Calculated properties

| formula | symmetry | case | theory | remark | result | experimental value |
|---|---|---|---|---|---|---|
| Cs2NaInBr6 | Fm-3m | neutral O interstitial, 30-atom cell, from the pure elements | mBEEF | doubtful: it includes the strain energy of another functional's geometry | formation energy E_f 0.34 eV | - |
| rhombohedral SrThCl₆ (strontium thorium chloride) | R-3 | - | PET-OMat-S+D3(BJ) (machine-learned potential) | - | compression modulus 17 GPa | - |
| tetragonal Zr-V-Ag compound ZrVAg(100) | P4/nmm | d_slab = 10.7 Å | r²SCAN+SOC | - | density of states N(E) averaged over approximately EF ± 0.2 eV 1.010 states/eV per atom | - |
| orthorhombic Ni₅Si (nickel silicide) | Pmmn | neutral Ni monovacancy (site 2 of 3), supercell size: 24 atoms | r²SCAN | - | density of states N(E) averaged over approximately EF ± 0.4 eV 0.941 states/eV per atom; spin polarisation of the electronic states near the Fermi level -39.16 %; largest local spin magnetic moment μ_spin 0.454 μ_B | - |
| trigonal Mg-Y-Al compound Mg₂Y₃Al | P-3m1 | - | optB88-vdW | - | density of states N(E) averaged over approximately EF ± 0.4 eV 0.886 states/eV per atom | - |
| tetragonal ordered ZrIn₀.₅Al₀.₅(100) | I4/mmm | d_slab = 8.6 Å | r²SCAN | - | average distance from each atom to its closest neighbor 3.026 Å; vertical distance between the film's topmost and bottommost nuclei 6.698 Å; minimum atomic pair distance r_min 3.010 Å | - |
| monoclinic Fe-Pt-Pd-Ni compound Fe₄Pt₂Pd₂Ni(100) | C2/m | d_slab = 5.4 Å | PET-OMat-S (machine-learned potential) | - | E_surf 1.88 J m-2 | - |
| tetragonal Ni-Ag-Cu compound NiAgCu₂(100) | I4/mmm | d_slab = 3.7 Å | LDA | - | density of states N(E) averaged over approximately EF ± 0.2 eV 0.567 states/eV per atom | - |
| MoAlN2 | P3m1 | (11-20) surface, 9.0 Å film | r²SCAN | - | calculated electronic band gap 0.00 eV | - |
| Na3N | Pm-3m | P substituting for N, 1 in 8 | HSE06 | doubtful: it includes the strain energy of another functional's geometry | substitution energy -1.75 eV | - |
| hexagonal LaC₈ (lanthanum carbide) | P6/mmm | - | PBEsol | without LO-TO splitting | highest-frequency Γ mode without LO–TO splitting 1516 1/cm | - |
| orthorhombic MoNiSi (molybdenum nickel silicide) | Pnma | (001) surface, d_slab = 10.4 Å | r²SCAN | - | E_surf 2.72 J m-2 | - |
| BaLaAu4 | P6/mmm | (11-20) surface, 4.8 Å film | r²SCAN+SOC | doubtful | density of states N(E) averaged over approximately EF ± 0.2 eV 0.472 states/eV per atom | - |
| orthorhombic Sc₂IrInO₈ (scandium iridium indium oxide) | Cmmm | neutral In-on-Sc antisite, supercell size: 24 atoms | HISS | - | density of states N(E) averaged over approximately EF ± 0.4 eV 0.029 states/eV per atom | - |
| monoclinic V-Mo compound VMo₄(010) | C2/m | d_slab = 6.6 Å | HSEsol+SOC | - | work function Φ 4.86 eV | - |
| tetragonal Sn₂TiO₄ (tin titanium oxide) | P4₂/mbc | - | WC | - | calculated largest energy gap near the Fermi level 0.943 eV; calculated HOMO-LUMO energy gap ΔEHL 0.943 eV | optical gap 1.5 eV (roughly, the onset of the photovoltage, at an unstated temperature, by surface photovoltage spectroscopy, on a powder) |
| orthorhombic UO₂Br | Cmcm | 2D sheet, 2 ML | TASK | - | largest local spin magnetic moment μ_spin 1.176 μ_B | - |
| trigonal Zn₂Hg₂SeTe₃ | P3m1 | neutral Hg monovacancy (next to 1 Se and 3 Te), relative to the pure elements, supercell of 32 atoms | LDA | doubtful: it includes the strain energy of another functional's geometry | formation energy E_f 1.56 eV | - |
| orthorhombic Pd₅Si (palladium silicide) | Cmcm | Si-site Sb, sublattice concentration 1/6 | r²SCAN | - | substitution energy 1.24 eV | - |
| tetragonal CoZrBC(100) | P4/nmm | d_slab = 8.4 Å | r²SCAN | - | density of states N(E) averaged over approximately EF ± 0.2 eV 0.463 states/eV per atom | - |
| hexagonal Co-Fe compound CoFe | P-6m2 | Fe-site Ni, sublattice concentration 1/18 | OFR2 | doubtful: it includes the strain energy of another functional's geometry | substitution energy -0.63 eV | - |
| tetragonal Mg-La-Al compound MgLa₂Al₇ | P-4m2 | Al-site Pb (site 2 of 5), sublattice concentration 1/28 | PET-OMAD-S (machine-learned potential) | - | substitution energy 0.76 eV | - |
| monoclinic WNbTaHfSi₂ | Cm | - | r²SCAN | - | compression modulus 211 GPa | - |
| hexagonal NaBeP (sodium beryllium phosphide) | P6₃/mmc | (11-20) surface, d_slab = 3.7 Å | SOGGA | - | E_surf 0.98 J m-2 | - |
| tetragonal Ta₃B₂ (tantalum boride) | P4/mbm | Ta-site Ag (6-fold site), sublattice concentration 1/24 | HSE06 | - | density of states N(E) averaged over approximately EF ± 0.4 eV 0.238 states/eV per atom | - |
| CaI2 | R-3m | sheet, 2 layers | PBEsol | - | E_vac − E_CBM 2.99 eV | - |
| monoclinic OsRuP₄ (osmium ruthenium phosphide) | P2/m | (110) surface, d_slab = 10.1 Å | vdW-DF-cx | - | work function Φ 4.98 eV | - |
| orthorhombic Mo-Co compound MoCo₃(100) | Pmmn | d_slab = 4.0 Å | optB88-vdW | doubtful: it includes the strain energy of another functional's geometry | E_surf 2.79 J m-2 | - |
| trigonal Cr₂Se₃ (chromium selenide) | P-31c | Cr-site Ni (site 2 of 3), sublattice concentration 1/16 | r²SCAN | doubtful: the average over energy may be far from the value at the Fermi level itself, and can even change the other way | spin polarisation of the electronic states near the Fermi level 80.34 % | - |
| monoclinic Na₂GaF₅ (sodium gallium fluoride) | C2/m | - | SevenNet-0+D3(BJ) (machine-learned potential) | - | V/N 13.3 Å3/atom | - |
| BiCuSeTe | - | 2D sheet | LDA | - | E_vac − E_CBM 4.93 eV | - |
| CaBiO2I | I4mm | (100) surface, 4.0 Å film | PBEsol | - | E_surf 0.48 J m-2 | - |